MACE-MPA-0 (machine-learned potential) run on tetragonal MoFe3Si2 in No. 123, +1.6% uniaxial strain along [001] (remark: without LO-TO splitting) finished: top zone-centre optical mode = 304 cm-1
DFT-LDA run on orthorhombic Ag2CdPbS2Se2 in No. 42, +1.2% shear strain between [100] and [010] finished: density of electronic states g(E) within roughly 0.2 eV on either side of the Fermi level = 0.284 states/eV per atom, strain-induced change in total energy = 0.060 meV per atom, stress in shear = 0.063 GPa
DFT-LDA run on cubic NbVMo2 in No. 225 (remark: without LO-TO splitting) finished: top zone-centre optical mode = 281 cm-1
hybrid DFT (HSE06) run on rock-salt gallium(II) telluride in No. 225 (remark: without LO-TO splitting) finished: top zone-centre optical mode = 76 cm-1; vs experiment: GaTe (C2/m): highest zone-centre phonon = 284 cm⁻¹ (Raman scattering)
PET-OMAD-S (machine-learned potential) run on monoclinic Ta3WCN3 in No. 6 finished: average volume per atom = 11 Å^3/atom
AM05 run on monoclinic Rh3PtGa2 in No. 10, +1% biaxial strain in the (001) plane finished: density of electronic states g(E) within roughly 0.2 eV on either side of the Fermi level = 0.731 states/eV per atom
HISS run on monoclinic AgLiCdO2 in No. 12 finished: calculated band-gap energy = 1.8 eV
r2SCAN-L run on Ti6O in P-31m, +3.6% uniaxial strain along [0001] finished: density of electronic states g(E) within roughly 0.2 eV on either side of the Fermi level = 0.829 states/eV per atom, strain-induced change in total energy = 13.87 meV per atom, tension-positive uniaxial stress = 7.989 GPa
DFT (PBEsol) run on tetragonal ZrTi2Al4 in No. 139 finished: average volume per atom = 17 Å^3/atom
rSCAN run on tetragonal Re2Al in No. 139 finished: ρλ along the c-axis = 13.96 10⁻¹⁶ Ω m²
BEEF-vdW run on orthorhombic MgZn2S2Te in No. 44 finished: electron effective mass = 0.17 m0
hybrid DFT (HSE06) run on LaLu3O6 in Pmn21 finished: calculated band-gap energy = 3.9 eV
DFT (r2SCAN) run on monoclinic Lu4S4TeSe in No. 12 finished: mass density = 6.384 g/cc, mean NN distance = 2.697 Å, lattice constant a = 6.616 Å, b = 12.75 Å, c-axis lattice parameter = 6.616 Å, ∠(a, c) of the conventional cell = 105.4 °
MACE-MPA-0 (machine-learned potential) run on LiBaAlSb2 in I-4m2 (remark: without LO-TO splitting) finished: top zone-centre optical mode = 318 cm-1
hybrid DFT (HSE06) run on tetragonal Rb2CdO2 in No. 139 finished: calculated band-gap energy = 3.0 eV
HISS run on V5Ni in P2/m finished: density of electronic states g(E) within roughly 0.2 eV on either side of the Fermi level = 0.676 states/eV per atom
DFT (PBEsol) run on In2PdClBr3 in Amm2 finished: ΔEf = -0.6 eV atom⁻¹
DFT (PBEsol) run on YPdP in P63/mmc finished: lowest optical-branch frequency at the BZ center (negative for an imaginary mode) = 53.67 cm-1
HSE06+BSE run on 4H-carborundum in No. 186, -1.5% biaxial strain in the (10-10) plane finished: 589 nm refractive index with excitonic contributions included = 2.680; vs experiment: unstrained SiC (4H, P63mc): refractive index = 2.6 (300 K, approximate, below the gap and above infrared absorption bands)
PET-OMAD-S (machine-learned potential) run on cubic MoNb in No. 227 finished: average volume per atom = 16 Å^3/atom
DFT (PBEsol) run on monoclinic Mg2CdZnSe4 in No. 8 finished: static k value = 9
CHGNet 0.3.0 (machine-learned potential) run on W2AuPd3 in Pmm2, +0.8% uniaxial strain along [001] finished: average volume per atom = 16 Å^3/atom
MACE-MPA-0 (machine-learned potential) run on stannite CZGSe, +1% biaxial strain in the (001) plane (remark: without LO-TO splitting) finished: top zone-centre optical mode = 240 cm-1
DFT (r2SCAN) run on monoclinic CsBeAs in No. 12 finished: lowest optical-branch frequency at the BZ center (negative for an imaginary mode) = 36.53 cm-1, average ε∞ = 5.431, zero-frequency electronic refractive index (directional average) = 2.330